1. hexagonal Y2O3 (space group P-3m1, no. 164): DFT-PBEsol VRH shear modulus G 51.42 GPa, polycrystalline Young's modulus (Hill) 138.6 GPa, single-crystal elastic constant C11 259.2 GPa, single-crystal elastic constant C12 149.5 GPa, single-crystal elastic constant C13 101.3 GPa [measured: Y2O3 (Ia-3): shear modulus = 66.3 GPa (single crystal, 295 K, Brillouin spectroscopy), Young's modulus = 173 GPa (polycrystal, 293 K)]
2. intermetallic Zr2CoIn8 (space group P4/mmm, no. 123): PET-OMat-S (machine-learned potential) VRH shear modulus G 30.58 GPa, polycrystalline Young's modulus (Hill) 80.95 GPa, single-crystal elastic constant C11 117.5 GPa, single-crystal elastic constant C12 50.38 GPa, single-crystal elastic constant C13 59.85 GPa, single-crystal elastic constant C33 113.8 GPa
3. intermetallic CaPd6Bi (space group Cmmm, no. 65), Cmmm ordering: SevenNet-l3i5 (machine-learned potential) VRH shear modulus G 37.58 GPa, polycrystalline Young's modulus (Hill) 101.7 GPa, highest Γ-point phonon frequency of the simulation cell 202.8 1/cm, energy relative to the P4/mmm ordering 9.972 meV per atom, Poisson's ratio νH in the Hill approximation 0.353, polycrystalline longitudinal sound velocity 3.983 km/s
4. RbInAsH (space group P63mc, no. 186): vdW-DF3-opt1 VRH shear modulus G 18.89 GPa, polycrystalline Young's modulus (Hill) 46.79 GPa, single-crystal elastic constant C11 64.87 GPa, single-crystal elastic constant C12 26.62 GPa, single-crystal elastic constant C13 16.22 GPa